DFT results

Compound, Space group, System, Theory, Result
monoclinic Hg3Te2I2, C2, -, r2SCAN, net spin moment 0.00 μB/atom
perovskite NaMoO3, -, -, r2SCAN, ρ_calc 4.80 g/cm³; decomposition energy ΔEd (compound minus competing phases) 12 meV/atom; atomisation energy per atom 5.23 eV atom⁻¹; electronic DOS g(EF) 0.21 per eV per atom
orthorhombic MgNiB (magnesium nickel boride), Pnma, pH: 7, "a Pourbaix diagram (r²SCAN, with tabulated energies of ions and oxides)", "energy above the Pourbaix hull at pH = 7 and E = 1.23 V 5.08 eV atom⁻¹; fraction of non-O, non-H atoms dissolved or released as gas at pH 7 and 1.23 V 100 %; V(O-containing solid products)/V(parent) at pH 7, E = 1.23 V 0.0"
Ru2B3, P63/mmc, -, r2SCAN, net spin moment 0.00 μB/atom
tetragonal CsRh2Se2 (cesium rhodium selenide), I4/mmm, -, r²SCAN+rVV10, formation energy from the elements -0.58 eV atom⁻¹
orthorhombic Tl2Ag2SiS4, Ibam, -, r2SCAN, formation energy from the elements -0.53 eV atom⁻¹
tetragonal K4GeO4, I-42m, -, r2SCAN, ρ_calc 2.24 g/cm³; decomposition energy ΔEd (compound minus competing phases) 99 meV/atom; atomisation energy per atom 3.79 eV atom⁻¹
tetragonal ThAsPo, P4/nmm, -, r²SCAN+rVV10, formation energy from the elements -1.06 eV atom⁻¹
SrRh2BP, P4/nmm, -, r²SCAN with the coupling to phonons, linear specific heat coefficient at the r2SCAN level 8.09 mJ/(mol K²)
orthorhombic KTa2O5 (potassium tantalum oxide), Cmmm, -, r²SCAN+rVV10, spectral width of the transparent region above the lowest plasmon frequency 2.08 eV; width of the photon-energy interval showing hyperbolic behaviour 0.87 eV; chroma C* 41; L* value 54; CIELAB red–green component 19; colour coordinate b* 37
alpha-GaGeTe, -, -, r²SCAN+D4, minimum splitting between the top two valence bands near the VBM 0.65 eV; smallest principal effective mass of holes 0.10 m_0; hole effective mass in the heaviest direction 0.80 m_0; separation ΔE between the top valence band and the next lower band at the hole band edge 0.74 eV; average effective mass of the heavier carrier 0.24 m_0; contrast in directionality between electrons and holes 12.7
orthorhombic K2TeS2, Cmc2_1, start: r²SCAN, GW (G0W0 from r²SCAN), computed E_gap 2.34 eV